With DFT (r2SCAN), we obtain for marcasite-type ruthenium diantimonide a volume of 21.5 A^3/atom. As measured, it has a volume of 21.05 Å³/atom (diffraction). Calculations on Ru2SeS3 [P21] with r2SCAN shifted to the HSE06 gap yield a calculated absorption onset relative to the band gap of 0.89 eV, a direct absorption onset at α = 10 μm⁻¹ of 2.87 eV, a coefficient of direct absorption for 589 nm light of 0.41 per μm and an ideal PCE at 0.5 μm absorber thickness (direct transitions only) of 10.9 %.